Calculated properties

HSE06+D3(BJ) gives tetragonal ScBiO2I2 in P4mm (with the lattice vectors of YBiO2I2) (remark: without LO-TO splitting) a highest zone-center phonon of 481 cm-1.
r2SCAN gives rhombohedral CaMgPH in R-3m (biaxially strained by +2% in the (11-20) plane, cell otherwise fixed) (remark: without LO-TO splitting) a highest zone-center phonon of 1151 cm-1.
PET-OMat-S (machine-learned potential) gives tetragonal Mg2CdN2 in I4/mmm (with the lattice vectors of Mg2ZnN2) (remark: without LO-TO splitting) a highest zone-center phonon of 809 cm-1.
PBEsol predicts that rock-salt ZrN in Fm-3m ((111) plane strained biaxially by -2.4%) (remark: without LO-TO splitting) has a highest zone-center phonon of 527 cm-1.
Stillinger-Weber (force field) predicts that orthorhombic ordered Cd0.5Hg0.25Zn0.25Se0.75S0.25 in Pmm2 (remark: without LO-TO splitting) has a highest zone-center phonon of 419 cm-1.
r2SCAN predicts that orthorhombic RbCa2TaO5 in Immm (remark: without LO-TO splitting) has a highest zone-center phonon of 737 cm-1.
PBEsol gives orthorhombic HfPdGeSi in Pmn21 (remark: without LO-TO splitting) a highest zone-center phonon of 356 cm-1.
PET-MAD-S 1.6+D3(BJ) (machine-learned potential) gives monoclinic BiPTe2S in P2/m (remark: without LO-TO splitting) a highest zone-center phonon of 294 cm-1.
rVV10 predicts that monoclinic HfTeSe in C2/m (biaxially strained by +1.5% in the (100) plane, cell otherwise fixed) (remark: without LO-TO splitting) has a highest zone-center phonon of 187 cm-1.
SOGGA gives tetragonal WZnAl2 in I-4m2 ((001) plane strained biaxially by -2%) (remark: without LO-TO splitting) a highest zone-center phonon of 401 cm-1.
HSE06 predicts that tetragonal Nb6MoZn in I4/mmm (remark: without LO-TO splitting) has a highest zone-center phonon of 230 cm-1.
MACE-MPA-0 (machine-learned potential) gives cubic NiSi2 in Fm-3m ((111) plane strained biaxially by +3.6%) (remark: without LO-TO splitting) a highest zone-center phonon of 284 cm-1.
PET-MAD-S 1.6 (machine-learned potential) predicts that rhombohedral HgPbF6 in R-3 (with the lattice vectors of HgSnF6) (remark: without LO-TO splitting) has a highest zone-center phonon of 522 cm-1.
r2SCAN predicts that hexagonal FeGa2Si in P63/mmc (biaxially strained by -3.6% in the (0001) plane, cell otherwise fixed) (remark: without LO-TO splitting) has a highest zone-center phonon of 463 cm-1.
PBEsol predicts that cubic ScMnCo4 in F-43m (with the lattice vectors of YMnCo4) (remark: without LO-TO splitting) has a highest zone-center phonon of 329 cm-1.
PET-OMat-S (machine-learned potential) predicts that monoclinic PtTe5 in P2/m (applied [010]–[100] shear of +1.12%) (remark: without LO-TO splitting) has a highest zone-center phonon of 154 cm-1.
r2SCAN predicts that triclinic Al6N2P2SbAs in P1 (remark: without LO-TO splitting) has a highest zone-center phonon of 673 cm-1.
PBEsol predicts that orthorhombic Li3Sc3Ag3Al2Ga in Imm2 ((001) plane strained biaxially by -0.5%) (remark: without LO-TO splitting) has a highest zone-center phonon of 401 cm-1.
PET-MAD-S 1.6 (machine-learned potential) gives hexagonal ScZrN in P-6m2 ((11-20) plane strained biaxially by -1.5%) (remark: without LO-TO splitting) a highest zone-center phonon of 560 cm-1.
MACE-MPA-0 (machine-learned potential) gives BaSrMg2 in P4/mmm (remark: without LO-TO splitting) a highest zone-center phonon of 156 cm-1.
HSE06 predicts that delafossite PdCoO2 in R-3m (+1.5% uniaxial strain along [1-100], other dimensions held) (remark: without LO-TO splitting) has a highest zone-center phonon of 744 cm-1. Experimentally, unstrained PdCoO2 (delafossite, R-3m) has a highest zone-centre phonon of 730 cm⁻¹ (single crystal).
PET-OMAD-S (machine-learned potential) gives orthorhombic ordered In0.2Ga0.4Al0.4As in Imm2 (remark: without LO-TO splitting) a highest zone-center phonon of 349 cm-1.
r2SCAN gives Ta4ZrNbW2Co4 in Amm2 (-0.75% biaxial strain in the (001) plane) (remark: without LO-TO splitting) a highest zone-center phonon of 339 cm-1.
PBEsol gives rhombohedral CaGa2As2 in R-3m (remark: without LO-TO splitting) a highest zone-center phonon of 274 cm-1.